Computed values

DFT-PBE run on CaCd2Sb2 (P-3m1, no. 164) finished: average volume per atom = 30 Å³/atom [experiment: volume 28.44 Å³/atom (diffraction)]
DFT (LDA) run on Ge3Si (P3m1, no. 156) finished: average volume per atom = 21 Å³/atom
DFT-PBEsol run on ZrTiO4 (C2/m), +1.6% uniaxial strain along [010] finished: average volume per atom = 13 Å³/atom
DFT-PBE run on HfZr2TiO8 (P-42m) finished: average volume per atom = 11 Å³/atom